Calculated properties

Q: What does DFT (r2SCAN) give for triclinic NbMoCo in P1 (remark: doubtful: it includes the strain energy of another functional's geometry)?
A: The energy of formation is 0.19 eV per atom.

Q: What does PET-OMAD-S (machine-learned potential) give for orthorhombic Al3In3P2N3Sb in Pmm2?
A: The energy of formation is -0.23 eV per atom.

Task: estimate the hybrid DFT (HSE06) result for monoclinic Sc4Si5Ge3 in Cm.
Answer: energy of formation -0.53 eV per atom

Q: What does MACE-MPA-0 (machine-learned potential) give for monoclinic Zr3SSe3Te2 in Cm (remark: doubtful: it includes the strain energy of another functional's geometry)?
A: The energy of formation is -1.21 eV per atom.

Task: estimate the OFR2 result for cubic NiRhPdGa in F-43m.
Answer: energy of formation -0.35 eV per atom

Q: What does DFT (PBEsol) give for tetragonal PbZnS2 in P4/mmm?
A: The energy of formation is -0.35 eV per atom.

Q: What does SCAN give for orthorhombic TaCr2B4 in Immm (remark: doubtful: it includes the strain energy of another functional's geometry)?
A: The energy of formation is -0.50 eV per atom.

Q: What does DFT (PBEsol) give for hexagonal ZrNiGa in P-62m?
A: The energy of formation is -0.70 eV per atom.

Task: estimate the hybrid DFT (HSE06) result for Ti3Mn2Pd in P4/mmm (remark: doubtful: it includes the strain energy of another functional's geometry).
Answer: energy of formation -0.01 eV per atom

Q: What does DFT (PBEsol) give for monoclinic SnGe4Se5 in C2/m?
A: The energy of formation is -0.28 eV per atom.

Task: estimate the hybrid DFT (HSE06) result for Ti2RuNiBi2 in I-42d.
Answer: energy of formation -0.44 eV per atom

Q: What does OFR2 give for Al4Zr3C6 in R-3m (remark: doubtful: it includes the strain energy of another functional's geometry)?
A: The energy of formation is -0.60 eV per atom.

Task: estimate the RPA@PBEsol result for HfCrAl6 in P4/mmm (remark: doubtful: it includes the strain energy of another functional's geometry).
Answer: energy of formation -0.25 eV per atom

Task: estimate the DFT (PBEsol) result for Ta2CoB2 in Immm.
Answer: energy of formation -0.75 eV per atom

Task: estimate the DFT (r2SCAN) result for In4N2PAs in Cm.
Answer: energy of formation -0.03 eV per atom

Task: estimate the SG4 result for orthorhombic Ba8Cu3Au3Zn2 in Fmm2 (ordering with Fmm2 symmetry, 25% of pairs unlike) (remark: doubtful: it includes the strain energy of another functional's geometry).
Answer: energy of formation -0.24 eV per atom

Q: What does DFT (PBEsol) give for Ti3GeSi5 in I4mm?
A: The energy of formation is -0.44 eV per atom.

Q: What does r2SCAN-L give for monoclinic CaSnCl4 in C2/m (remark: doubtful: it includes the strain energy of another functional's geometry)?
A: The energy of formation is -1.83 eV per atom.

Q: What does rMS-RPBEl give for tetragonal ScPt2Cd in P4/mmm?
A: The energy of formation is -0.85 eV per atom.

Task: estimate the hybrid DFT (HSE06) result for orthorhombic Cd5HgSTe5 in Pmm2.
Answer: energy of formation -0.54 eV per atom

Q: What does r2SCAN-L give for MoPd3Si2 in P4/mmm?
A: The energy of formation is -0.05 eV per atom.

Q: What does hybrid DFT (HSE06) give for trigonal CrNb3C2N2 in P3m1?
A: The energy of formation is -0.46 eV per atom.

Task: estimate the BEEF-vdW result for monoclinic FeCoNi4 in P21/m (remark: doubtful: it includes the strain energy of another functional's geometry).
Answer: energy of formation -0.03 eV per atom

Task: estimate the PET-OMat-S (machine-learned potential) result for tetragonal HfMnRhIr in P-42m.
Answer: energy of formation -0.63 eV per atom

Q: What does DFT (PBEsol) give for Na5AuCl4 in C2/m?
A: The energy of formation is -1.44 eV per atom.

Task: estimate the hybrid DFT (HSE06) result for Pb2TiO4 in I4/mmm.
Answer: energy of formation -1.94 eV per atom

Q: What does DFT (r2SCAN) give for tetragonal NaInGa4Se8 in P-42m?
A: The energy of formation is -0.77 eV per atom.

Q: What does LAK give for monoclinic Al3GaNPAs2 in Cm?
A: The energy of formation is -0.62 eV per atom.

Q: What does DFT (LDA) give for triclinic C14H12N2Se4 in P-1 (remark: doubtful: it includes the strain energy of another functional's geometry)?
A: The energy of formation is 0.02 eV per atom.

As measured, Ga2O3 (monoclinic beta, C2/m) has a formation enthalpy of -1090 kJ/mol.
Q: What does DFT (LDA) give for alpha-gallium oxide in R-3c?
A: The energy of formation is -2.13 eV per atom.

Task: estimate the PET-MAD-S 1.6 (machine-learned potential) result for monoclinic Na2ZnSiS4 in Pc.
Answer: energy of formation -1.15 eV per atom

Task: estimate the DFT (r2SCAN) result for cubic GdAu2Mg in Fm-3m.
Answer: energy of formation -0.76 eV per atom